Simulation summary

| formula | space group | system | observed | theory | result |
|---|---|---|---|---|---|
| tungsten tetraboride | P63/mmc | - | WB4 (hexagonal hP10, P63/mmc): bulk modulus 262.5 GPa (single crystal, 295 K, single-crystal X-ray diffraction under pressure to 54 GPa) | SCAN | bulk modulus B 310 GPa |
| Tl2CdSnSe4 | I-42m | lattice parameters and atomic positions from r2SCAN+rVV10 | band gap 1.32 eV (300 K, optical absorption) | QSGW with the vertex | theoretical direct band gap 1.69 eV |
| γ-silver(I) tungstate | Fd-3m | - | - | DFT-PBEsol | cell volume per atom 14.2 Å³/atom |
| Fe3Al2Si3O12 | Ia-3d | - | a = 11.526 Å (almandine) | r2SCANh | unit-cell parameter a 11.492 Å |
| CsYTe3O8 | R-3 | - | - | DFT-PBE | formation enthalpy -1.69 eV/atom |
| zinc dibromide | I41/acd | - | formation enthalpy -328 kJ/mol, or -1.13 eV/atom (298 K) | r2SCANh | formation enthalpy -1.09 eV/atom |
| CsCl-type ScAl | - | - | a = 3.388 Å | SCAN | unit-cell parameter a 3.361 Å |
| Heusler Ru2MnSi | Fm-3m | - | - | PBE0 | cell volume per atom 12.8 Å³/atom |
| calomel (mercury(I) chloride) | - | - | a = 4.46, c = 10.91 Å (HgCl type) | vdW-DF2 | unit-cell parameter a 4.689 Å; unit-cell parameter c 11.353 Å |
| CrB-type ZrPd | - | - | - | HSE06+D3 | unit-cell parameter a 3.244 Å; lattice parameter b 10.270 Å; unit-cell parameter c 4.318 Å |
| monoclinic cupric fluoride | P21/c | - | - | DFT-r2SCAN | theoretical band gap 1.37 eV |
| LuCd4O(BO3)3 | Cm | r2SCAN-optimized structure | - | PBE0 | theoretical direct band gap 4.60 eV |
| rocksalt lead(II) telluride | Fm-3m | - | bulk modulus 39.8 GPa | HSE06+D3 | bulk modulus B 48 GPa |
| TiCl4 | P21/c | - | - | rVV10 | theoretical direct band gap 3.14 eV |
| PbF2 | Fm-3m | - | volume 18.02 Å³/atom (diffraction) | r2SCANh | cell volume per atom 17.2 Å³/atom |
| tetragonal tungsten disilicide | - | - | shear modulus 204 GPa, Young's modulus 468 GPa, Poisson's ratio 0.15 (single crystal, ultrasonic pulse echo at room temperature), C11 442.8 GPa, C12 121.7 GPa, C13 81 GPa | rev-vdW-DF2 | modulus of elasticity in shear (isotropic) 190 GPa; isotropic Young's modulus 443 GPa; ν (polycrystalline) 0.164; elastic stiffness coefficient c11 423 GPa; elastic stiffness coefficient c12 117 GPa; elastic stiffness coefficient c13 92.8 GPa |